Compound  Space group  Method  Average volume per atom [Å³ per atom]  expt.
Mg2Cu2SiGeO8  Imm2  MACE-MPA-0 (machine-learned potential)  10  -
CuSnF6  R-3  PBE  14  volume 13.12 Å³/atom (diffraction)